First-principles data

evGW0@r²SCAN gives B5N3PAs in Imm2 (at 2 GPa) a calculated VBM–CBM gap of 1.35 eV. r²SCAN+D3(BJ)-ATM+SOC gives Be3Zn3TeSe5 in Cm a calculated VBM–CBM gap of 2.28 eV. DFT-LDA gives W2ZrO8 in P-3m1 a calculated VBM–CBM gap of 3.21 eV. In the lab, W2ZrO8 (P213) shows an optical gap of 4.0 eV (at an unstated temperature). HSE06 hybrid DFT gives VHfCa2N4 in P2/m (on the lattice of Ca2HfTaN4) (remark: doubtful: the cells may be in different spin or electronic states, so their differences needn't come from the stated change) a calculated VBM–CBM gap of 0.70 eV. HSE06 hybrid DFT gives Zn3Cu2Pt in P4/mmm a calculated VBM–CBM gap of 0.00 eV. HSE06 hybrid DFT gives InScN2 in Pmmn (-3% uniaxial strain along [001], other dimensions held) a calculated VBM–CBM gap of 3.01 eV. rev-vdW-DF2 predicts that CdCN2 in R-3m (-1% biaxial strain in the (0001) plane) has a calculated VBM–CBM gap of 2.20 eV. HSE12 gives AlInZnSeTe3 in P1 a calculated VBM–CBM gap of 2.40 eV. SOGGA11-X predicts that OsGe in P213 (on the lattice of OsSi) has a calculated VBM–CBM gap of 2.56 eV. r2SCAN meta-GGA predicts that ZnNiPtHf in Imm2 has a calculated VBM–CBM gap of 0.00 eV. DFT (PBEsol) predicts that Ti2ScKO6 in Imm2 (on the lattice of KScHf2O6) has a calculated VBM–CBM gap of 2.13 eV. HSE06 hybrid DFT gives beta-PbF2 a calculated VBM–CBM gap of 5.74 eV. Measurements on it find a band gap of 5.0 eV (cubic). r2SCAN meta-GGA gives Al2MgSe4 in Fd-3m a calculated VBM–CBM gap of 2.20 eV. HSE06 hybrid DFT gives AuKI2 in P63/mmc a calculated VBM–CBM gap of 4.10 eV. evGW0@r²SCAN predicts that GaO in Immm (at 2 GPa) has a calculated VBM–CBM gap of 3.94 eV. HSE06 hybrid DFT gives Au2AgMnS4 in I-42m a calculated VBM–CBM gap of 0.00 eV. HSE06 hybrid DFT gives Sr6ZrO8 in Fm-3m a calculated VBM–CBM gap of 5.30 eV. LDA (VWN) predicts that Ta3VC2Si2 in Pm has a calculated VBM–CBM gap of 0.00 eV. HSE06 hybrid DFT predicts that In4NAs2Bi in R3m has a calculated VBM–CBM gap of 0.00 eV. r²SCAN+D3(BJ) gives HfSe2 in R-3m (at 0.5 GPa) (remark: doubtful: two programs disagree under rev-vdW-DF2) a calculated VBM–CBM gap of 0.65 eV. In experiments on HfSe2 (1T) at ambient pressure, the band gap is 1.1 eV (indirect). HISS predicts that CrCoCu2O4 in C2/m (+2.4% biaxial strain in the (001) plane) has a calculated VBM–CBM gap of 3.18 eV. HSE06 hybrid DFT gives AlLiS2 in P3m1 a calculated VBM–CBM gap of 3.77 eV. HSE06 hybrid DFT gives AuGaSe2 in I-42d a calculated VBM–CBM gap of 0.25 eV. HSE06 hybrid DFT predicts that PtZrGe in F-43m (-4.5% biaxial strain in the (001) plane, other dimensions held) has a calculated VBM–CBM gap of 1.67 eV.